Simulation summary

Calculations on InNbCl5 (Imma) with PET-MAD-S 1.6 (machine-learned potential) yield a lowest optical phonon at the zone centre (negative if imaginary) of -34.12 cm⁻¹. Calculations on CaPd2SiP (I4mm) (+0.5% uniaxial strain along [100]) with PET-OMat-S (machine-learned potential) yield a volume of 17.3 Å³/atom. With r2SCAN, we obtain for LaWO4 (C2/c) (under biaxial strain of +1% in the (010) plane) a volume of 13.8 Å³/atom. Calculations on CsPbInCl6 (P312) (under biaxial strain of +1.5% in the (0001) plane) with WC yield a theoretical band gap of 3.44 eV. With r2SCAN, we obtain for TiAl3-type VPt3 ([001] axis strained uniaxially by -1%) a density of states within about 0.2 eV of the Fermi level of 0.776 states/eV per atom, a mean Fermi velocity of 3.884 10⁵ m/s, a spin polarisation near the Fermi level of 44.77 %, a largest spin moment on one atom of 1.289 μB, an energy relative to the unstrained cell of 1.258 meV/atom and a uniaxial stress, positive in tension of -2.527 GPa. Experiment gives unstrained VPt3 (phase not stated) an ordered moment of 1 μB (for V, 1.7 K, atomically ordered). Calculations on C10H12P2O4 (P-1) with HSE06+D3(BJ) yield a mean electron mass of 1.45 m_e. With PET-OMat-S (machine-learned potential), we obtain for Pd4Ni3Sn2 (C2/m) a shear modulus (Hill average) of 43.58 GPa, a Young's modulus (Hill average) of 119.6 GPa, a Poisson's ratio (Hill average) of 0.372, a longitudinal speed of sound in a polycrystal of 4.529 km/s, a transverse speed of sound in a polycrystal of 2.044 km/s and an elastic Debye temperature of 279.3 K. Calculations on C5H3I2N (Fmm2) (at 1 GPa) with r²SCAN+D4 yield a theoretical smallest direct gap of 3.589 eV. With optB86b-vdW, we obtain for V2C (vanadium hemicarbide) (Pnma) (remark: doubtful: it includes the strain energy of another functional's geometry) an energy of formation of -0.55 eV/atom. In experiments on V2C (phase not stated), the formation enthalpy is -147.5 kJ/mol, or -0.5096 eV/atom (298 K). Calculations on MgFePd6 (P4/mmm) (under biaxial strain of -2% in the (001) plane) with PBEsol+SOC yield a theoretical band gap of 0.00 eV. Calculations on Pd2AuSn4 (R-3m) (under an applied pressure of 2.5 GPa) with r2SCAN yield a density of states within about 0.2 eV of the Fermi level of 0.322 states/eV per atom. With SevenNet-l3i5 (machine-learned potential), we obtain for IrAlCoCu (P3m1) (remark: without LO-TO splitting) a top optical phonon of 381 cm-1. Calculations on FeNi2 (Pnma) with PBEsol yield a net moment of 1.32 μB/atom. When FeNi2 (alloy, Fm-3m) is measured, the saturation moment per atom is 1.444 μB (2 K, SQUID). Calculations on CoTi3Cu4 (P4mm) (on the lattice of CoNi3Cu4) with r2SCAN (remark: doubtful: two programs disagree under PBEsol) yield an extinction coefficient at 589 nm of 3.930 and an extinction coefficient at 193 nm of 2.377. With r²SCAN+rVV10, we obtain for ordered ReSnS3.5Se0.5 (P3m1) an energy of formation of -0.39 eV/atom. With MEAM (force field), we obtain for Pd2Cu13 (P-1) (under biaxial strain of +3% in the (001) plane) an energy relative to the unstrained cell of 10.24 meV/atom and a mean in-plane stress, positive in tension of 4.442 GPa. With r2SCAN, we obtain for Ti3Co2NiSi3 (P3m1) a theoretical band gap of 0.00 eV. With rVV10, we obtain for ZrS2 (zirconium disulphide) (P63mc) an elastic constant C33 of 39.89 GPa, an elastic constant C44 of 6.18 GPa and a Poisson's ratio (Hill average) of 0.271. With r2SCAN, we obtain for MgCoIr2B (P4/mmm) a density of states within about 0.2 eV of the Fermi level of 0.510 states/eV per atom. Calculations on HfZr2CrC4 (P1) (ordered, space group P1) with r2SCAN yield a density of states within about 0.4 eV of the Fermi level of 0.299 states/eV per atom, a spin polarisation near the Fermi level of 59.16 %, a largest spin moment on one atom of 2.248 μB and an energy relative to the C2/m order of 31.54 meV/atom. Calculations on MnAs2Se2 (P-3m1) with rev-vdW-DF2 yield a density of states within about 0.2 eV of the Fermi level of 0.481 states/eV per atom, a largest spin moment on one atom of 2.242 μB, a magnetocrystalline anisotropy (positive for an easy axis) of -0.085 meV/atom, a magnetocrystalline anisotropy per volume (positive for an easy axis) of -0.660 MJ/m³ and an orbital moment of the most magnetic element of 0.021 μB. With rSCAN, we obtain for low cristobalite (silicon(IV) oxide) (applied [001]–[110] shear of +3%) a theoretical band gap of 6.30 eV. In experiments on unstrained SiO2 (phase not stated), the band gap is 9.0 eV (300 K). Calculations on SrBi2S4 (R3m) (R3m chemical order, 10% hetero-pairs) with LDA (remark: doubtful: it includes the strain energy of another functional's geometry) yield an energy of formation of -1.01 eV/atom. With HSE06, we obtain for C54 RuAl2 ([010] axis strained uniaxially by +3.6%) a theoretical band gap of 0.58 eV. When unstrained RuAl2 (Fddd) is measured, the band gap is 0.3 eV (polycrystal, 95% dense, Arrhenius fit of resistivity above 500 K).